formula & method & volume [Å³ per atom] & experiment \\
\hline
C40 NbSi$_{2}$ & PET-OMat (a learned potential that was trained on PBE), at its own relaxed structure and not DFT's & 15 & volume 14.60 Å³/atom (diffraction) \\